DFT results

With HSEsol, we obtain for Hg6SSe3Te2 [P3m1] a computed band gap of 0.00 eV. Calculations on BaCaRu2O6 [P4/mmm] (under 10 GPa pressure) with PBEsol yield a computed band gap of 0.00 eV. Calculations on ordered InP0.2As0.8 [Cm] with r2SCAN yield a computed band gap of 0.25 eV. With MS2, we obtain for ZrAl3-type Pd3Tl [I4/mmm] ((110)-plane biaxial strain: +1.5%) a computed band gap of 0.00 eV. In experiments on Ga3AlN4 (alloy, P63mc), the band gap is 3.95 eV (film, 106 nm, 300 K, spectroscopic ellipsometry). Calculations on Ga3AlN4 [Cm] with PBE yield a computed band gap of 2.61 eV. Calculations on Pt3NiGeSi3 [Pm] (uniaxially strained by +2% along [100]) with RPBE yield a computed band gap of 0.00 eV. Calculations on scandium tantalate [Pc] (under 6 GPa pressure) with PBE0 yield a computed band gap of 5.52 eV. Calculations on Pb2Si3CGe4 [R3m] with r2SCAN yield a computed band gap of 0.00 eV. Calculations on Cr3MnSi4 [R3] ((0001)-plane biaxial strain: -0.8%) with LDA yield a computed band gap of 0.00 eV. With vdW-DF-cx, we obtain for Li2IrO3 [C2/m] (+3% uniaxial strain along [001], other dimensions held) (remark: doubtful: the gap is so narrow that the bands may be crossed or inverted) a computed band gap of 0.11 eV. With HSE03, we obtain for TiGeO4 [Pnc2] a computed band gap of 3.74 eV. Experimentally, unstrained Cu2ZnSnSe4 (tetragonal, I-4) has a band gap of 1.0 eV. Calculations on kesterite-type CZTSe ((001)-plane biaxial strain: +1.2%) with PBEsol yield a computed band gap of 0.00 eV. Calculations on ordered WS0.25Se1.75 [P3m1] (uniaxially strained by -2% along [11-20]) with GFN1-xTB (tight binding) yield a computed band gap of 1.12 eV. In experiments on unstrained GaN (zincblende, F-43m), the band gap is 3.23 eV (direct, modulated photoreflectance). Calculations on zinc-blende gallium(III) nitride (uniaxially strained by +1.5% along [111]) with GW (G0W0@LDA) yield a computed band gap of 2.63 eV. With LDA (VWN), we obtain for TiMoSe4 [Pmma] (under 3 GPa pressure) a computed band gap of 0.00 eV. Calculations on Li4TeO5 [P-1] with PBE0@PBE yield a computed band gap of 5.40 eV. Experiment gives HfS2 (1T octahedral layered, P-3m1) a band gap of 1.96 eV. Calculations on hafnium disulphide [P42/nmc] with r2SCAN yield a computed band gap of 1.03 eV. With PW91, we obtain for Sc2S2Se [I-4m2] (under 1.5 GPa pressure) a computed band gap of 0.46 eV. When ZnTe (cubic, F-43m) is measured, the band gap is 2.25 eV (300 K). With PBEsol, we obtain for zinc telluride [P6422] a computed band gap of 0.45 eV. Calculations on ordered Sn0.5Si0.5O2 [Cmmm] with GW (G0W0@PBE) yield a computed band gap of 3.69 eV. Calculations on In3Ga2AlP6 [P3m1] with HSE06 yield a computed band gap of 1.40 eV. Calculations on La2TiMnO6 [P4/mmm] with PBE yield a computed band gap of 0.00 eV. Calculations on Sc5VN6 [P-3m1] with r2SCAN yield a computed band gap of 0.00 eV. With LAK, we obtain for ordered Hf0.25Zr0.75C [Pm-3m] (uniaxially strained by -2% along [111]) a computed band gap of 0.00 eV. With PBE, we obtain for Na2NiO2 [Immm] (+3% [100] uniaxial strain, lateral dimensions fixed) a computed band gap of 0.61 eV. With PBEsol, we obtain for HfVTi2O8 [P2] (using the HfZrTi2O8 cell parameters) a computed band gap of 0.00 eV. Calculations on In2GaAlO6 [Cm] (+3% biaxial strain in the (001) plane) with LDA yield a computed band gap of 0.98 eV. With HSE06@PBE, we obtain for GeHf3O8 [R3m] a computed band gap of 6.09 eV. With PBE, we obtain for a nanosheet of SnGeBi4S8 a computed band gap of 0.00 eV. With optB86b-vdW, we obtain for ScCu2PS2 [I4/mmm] (uniaxially strained by -3% along [100]) a computed band gap of 0.00 eV. With PBEsol, we obtain for Ti3Nb2N5 [R-3m] ((10-10)-plane biaxial strain: -0.8%) a computed band gap of 0.00 eV. Calculations on W2Mo2S5Se3 [Cm] ([001]–[010] shear strain: +4.5%) with PBE+D3(BJ) yield a computed band gap of 0.82 eV.